Simulation summary

crystal; symmetry; measured; functional; calculated E_gap [eV]
BiSeBr; Pnma; optical gap 1.5 eV (light polarised E parallel to c); DD-RSH-CAM with spin-orbit coupling; 1.7
Pt2LaGe2; #139; Pt2LaGe2 (P21/c): band gap 0 eV (a metal, no gap); DFT (r2SCAN); 0.0
Cu2BaSe2; #139; Cu2BaSe2 (Pnma): optical gap 1.8 eV (roughly, at room temperature, by optical transmission and diffuse reflectance, on a polycrystal); hybrid DFT (HSE06); 1.2
Ga2LiNaS4; #82; -; HSEsol; 4.0
Ti2HfN3Cl3; #59; -; hybrid DFT (HSE06); 2.0
Sn2Mg3P4Te; #1; -; r2SCANh; 2.2
Bi2Mg2Ba; #164; -; r2SCAN+rVV10; 1.1
AlLuSe3; #36; -; hybrid DFT (HSE06); 2.7
Mn4AsBr5; #5; -; r2SCAN+U+rVV10; 2.6
Pb2CaTeO6; #14; -; hybrid DFT (HSE06); 4.1
Zn2MgAsP; #156; -; r2SCANh; 1.1
ZnCa; #63; -; DFT-PBE; 0.0